First-principles data

Calculations on the (010) surface of Sn2STe [Cm] (8.5 Å film) with DFT-PBE (remark: doubtful: it includes the strain energy of another functional's geometry) yield a surface energy of 0.1 J/m2. With DFT-PBE, we obtain for an Al substitutional on Si (site 3 of 3) in SnSi5Ge6 [P-4m2] (10% Al) a lattice constant a of 4.020 Å, a c lattice constant of 17.30 Å, an average nearest-neighbor distance at the 4-coordinate dopant site of 2.479 Å and a relative change in volume per atom of 0.918 %. With SevenNet-l3i5 (machine-learned potential), we obtain for LaSc2S3 [Immm] a mean atomic volume of 20 A^3/atom. Calculations on HfZr2CN2 [P3m1] with DFT (r2SCAN) yield a lattice constant a of 3.259 Å and a c lattice constant of 7.969 Å. Calculations on Ca6SiCO2 [Fm-3m] with DFT (LDA) yield a mean atomic volume of 18 A^3/atom. Measurements on Ga1.5Al0.5O3 (alloy, monoclinic beta, C2/m) find a band gap of 5.15 eV (film, XPS energy loss onset). With HSE06+D3(BJ)-ATM, we obtain for the neutral Ga vacancy (site 1 of 3) in ordered Ga1.5Al0.5O3 [Cm] (30-atom cell) a theoretical largest gap near EF of 2.996 eV, a theoretical ε(lowest unoccupied) − ε(highest occupied) of 0.721 eV, a net magnetic moment of the simulation cell (spin only) of 3 μB and a maximum atom-resolved spin moment of 0.677 μB. Calculations on CsPbBrCl2 [P4/mmm] with DFT (r2SCAN) yield a density ρ of 4.254 g cm⁻³, a mean distance to the closest neighbouring atom of 3.099 Å, a lattice constant a of 5.672 Å, a c lattice constant of 5.957 Å, a Br–neighbour distance averaged over the 2 closest atoms of 2.978 Å and a Cl–neighbour distance averaged over the 2 closest atoms of 2.836 Å. Calculations on the (11-20) facet of Cd2ZnTe3 [P3m1] (4.6 Å film) with PET-MAD-S 1.6+D3(BJ) (machine-learned potential) yield a surface energy of 0.3 J/m2. With DFT (LDA), we obtain for an ultrathin sheet of InScTe3 [Cm] (1 layer) (remark: doubtful: the gap is so narrow that the bands may be crossed or inverted) a theoretical bandgap energy of 0.1 eV. With HSE06@PBE, we obtain for Ba3Sr2Ta2Nb2O15 [P3m1] a theoretical bandgap energy of 5.0 eV. With HSE06@PBE, we obtain for the (100) facet of Zn3O2S [Imm2] (5.2 Å film) an ionisation energy of 7.2 eV. With DFT-PBEsol, we obtain for the (100) facet of alpha-cesium hydrogen fluoride [I4/mcm] (9.2 Å film) an ionisation energy of 7.5 eV. With DFT-PBEsol, we obtain for the (0001) facet of hexagonal close-packed yttrium (11.1 Å film) an electronic density of states near the Fermi level (within about 0.2 eV) of 2.443 states/eV per atom. Calculations on an ultrathin sheet of CoSBr with DFT-PBE yield a workfunction of 5.7 eV. Calculations on a neutral interstitial H atom in VMoN2 [P-3m1] (36-atom cell) with r2SCAN+rVV10 yield an electronic density of states near the Fermi level (within about 0.4 eV) of 0.443 states/eV per atom. Experiment gives HfRu (Pm-3m) a formation enthalpy of -183.6 kJ/mol (calorimetry). Calculations on CsCl-type HfRu with DFT-PBEsol yield a ΔEf of -0.8 eV atom⁻¹. Calculations on GaAl4As5 [I-4] with DFT-PBEsol yield a frequency of the lowest Γ-point optical mode (negative values denote imaginary frequencies) of 97.48 cm^-1. With DFT-PBEsol, we obtain for FePt2Ni [Pmmm] an electronic density of states near the Fermi level (within about 0.2 eV) of 1.074 states/eV per atom, a mean Fermi velocity ⟨vF⟩ of 3.153 10⁵ m/s, a spin polarization around the Fermi energy of -30.90 %, a Hill shear modulus of 105.2 GPa, a Hill Young's modulus EH of 275.3 GPa and a maximum atom-resolved spin moment of 2.940 μB. Calculations on the (010) surface of HfSiO4 [Cmmm] (13.0 Å film) with BLYP yield a CBM depth below vacuum of 5.5 eV. With PET-OMAD-S+D3(BJ) (machine-learned potential), we obtain for a Cu substitutional on Mg in MgSnSSe [R3m] (1 in 7) a substitution energy E_sub of 2.7 eV. Calculations on Ga8TeSSe6 [Cm] with PET-OMat-S+D3(BJ) (machine-learned potential) yield a ΔEf of -0.5 eV atom⁻¹. Calculations on ScMgAlO4 [Imma] with SevenNet-l3i5 (machine-learned potential) yield a ΔEf of -3.1 eV atom⁻¹. Calculations on a neutral interstitial O atom in Zr2Ga [I4/mcm] (24-atom cell) with DFT (r2SCAN) yield an electronic density of states near the Fermi level (within about 0.4 eV) of 0.787 states/eV per atom. Calculations on a (100)-oriented slab of WGeSi (about 8 Å thick, with Sn for the outermost Ge) with DFT (LDA) yield an electronic density of states near the Fermi level (within about 0.2 eV) of 0.554 states/eV per atom.